N12 predicts that a neutral Co vacancy in Ta2CoAl3 (R-3m) (24-atom cell) has an electronic DOS in a window of about ±0.4 eV centered on the Fermi energy of 0.787 states/eV per atom.
r2SCAN+D3(BJ)-ATM gives C substituting for N in Sc3NO3 (P21/m) (1 in 4) a calculated largest Eg near the Fermi energy of 0.445 eV and a calculated highest occupied to lowest unoccupied eigenvalue gap of 0.445 eV.
HSE06 predicts that F_O (3-fold site) in orthorhombic SrCu2O3 (Cmmm) (1 in 18) has an electronic DOS in a window of about ±0.4 eV centered on the Fermi energy of 0.234 states/eV per atom.
r2SCAN predicts that a trigonal Ba3FeSb2O6(10-10) slab (P-3m1) (15.0 Å film) (remark: not the ground state) has an electronic DOS in a window of about ±0.2 eV centered on the Fermi energy of 0.319 states/eV per atom and a largest on-site spin moment of 3.693 μ_B.
HSEsol gives tetragonal HfSn3Te4 (I4mm) a calculated energy gap of 0.0 eV.
r2SCAN predicts that the (001) surface of V2Pt (I4/mmm) (11.8 Å film) has a workfunction of 4.9 eV.
HSE06 predicts that a tetragonal GaAl4N5(100) slab (I-4) (7.0 Å film) has an EA of 4.8 eV.
LDA gives the (100) surface of Zr2TiN (Immm) (8.2 Å film) a workfunction of 3.1 eV.
HISS gives a neutral Ir-on-Sn antisite in BaIr2GaSn (P4/nmm) (30-atom cell) an electronic DOS in a window of about ±0.4 eV centered on the Fermi energy of 0.361 states/eV per atom.
PBEsol predicts that Mg2HfGa5 (I4/mmm) has a formation energy of -0.2 eV/atom.
HSEsol gives tetragonal Ca5Mg4Y (P4/mmm) an electronic DOS in a window of about ±0.2 eV centered on the Fermi energy of 0.835 states/eV per atom.
PBEsol predicts that a (110) thin film of Zr2FeIn (about 9 Å thick (on the ordered crystal's own axes), with Sn for the outermost In) has an avg. NN distance rNN of 2.706 Å, a geometric thickness (center to center of the outermost atoms) of 6.839 Å and a distance from a substituted site to the nearest host atom in the film of 3.176 Å.
PBEsol predicts that a tetragonal MgCeSn2(100) slab (I-42m) (8.2 Å film) has an avg. NN distance rNN of 2.982 Å, a film thickness measured between the outermost atomic centers of 7.233 Å and a smallest interatomic separation of 2.896 Å.
r2SCAN gives hexagonal Ti6FeGe2 (P-62m) an electronic DOS in a window of about ±0.4 eV centered on the Fermi energy of 0.964 states/eV per atom.
r2SCAN+SOC gives Cd_In in tetragonal Pd9In2Sb (P4/mmm) (1 in 8) (remark: doubtful: it includes the strain energy of another functional's geometry) an energy of substitution of 0.8 eV.
PET-OMat-S (machine-learned potential) predicts that neutral Ru_i in orthorhombic RuNiAl12 (Amm2) (28-atom cell, from the pure elements) has an E_f of -0.4 eV.
HSE06 gives tetragonal IrCu2Al3 (P4/mmm) an electronic DOS in a window of about ±0.4 eV centered on the Fermi energy of 0.259 states/eV per atom.
HISS predicts that neutral Ca_i in hexagonal CaC6 (P6_3/mmc) (42-atom cell) (remark: doubtful: the cell, or its vacuum, may be too small for this result) has an electronic DOS in a window of about ±0.4 eV centered on the Fermi energy of 0.139 states/eV per atom.
HISS predicts that a trigonal SrLaZn2Si2(11-20) slab (P-3m1) (8.4 Å film) has a workfunction of 3.2 eV.
r2SCAN gives a cubic VCr2Mn(110) slab (F-43m) (8.0 Å film) (remark: doubtful: the run may have ended in a false, metastable or unconverged electronic or spin state) an avg. NN distance rNN of 2.513 Å, a film thickness measured between the outermost atomic centers of 6.793 Å and a smallest interatomic separation of 2.457 Å.
PBEsol gives a neutral Mg-on-Cu antisite in Mg3PdCu (Cmcm) (30-atom cell) an electronic DOS in a window of about ±0.4 eV centered on the Fermi energy of 0.322 states/eV per atom.
r2SCAN gives RhNiCu2 (I-4m2) a magnetization M of 0.3 Bohr magnetons per atom.
MEAM (force field) predicts that a hexagonal CoAl3(0001) slab (P6_3/mmc) (11.2 Å film) has a surface energy σ of 1.4 J m⁻².
HSE06 gives a tetragonal YPt5Al2(100) slab (I4/mmm) (4.1 Å film) a workfunction of 4.3 eV.
In experiments on GdSi (Pnma), the volume is 22.12 Å³/atom (diffraction). PBEsol predicts that orthorhombic GdSi (Pnma) has a V/N of 22 A^3/atom.
r2SCAN gives Cd_Ga in triclinic Rb3GaF6 (P-1) (1 in 4) a mean dopant–neighbour distance over the 6 closest atoms of 2.137 Å and a change in cell volume per atom of 1.072 %.
r2SCAN predicts that tetragonal HfNi7As2 (I4/mmm) has a V/N of 13 A^3/atom.
HSE06 gives Mg2Hg2ZnS5 (Cm) a cell parameter a of 13.36 Å, a b of 4.040 Å and a lattice parameter c of 9.909 Å.
r2SCAN predicts that rhombohedral Cs3InF4 (R3m) has a cell parameter a of 8.434 Å, a lattice parameter c of 10.33 Å, a ρ of 4.616 g/cm³, an avg. NN distance rNN of 2.593 Å and a mean separation ⟨d⟩ between cesium and its 6 closest neighbors of 3.050 Å.
WC gives monoclinic BaSI (C2/m) (remark: doubtful) an electron effective mass m* of 0.74 mₑ.
PBEsol gives a tetragonal Y3Ru2In(101) slab (P4/mmm) (9.8 Å film) a surface energy σ of 1.7 J m⁻².
r2SCAN gives a cubic Ba2ZnIn(110) slab (Fm-3m) (8.7 Å film) a surface energy σ of 0.5 J m⁻².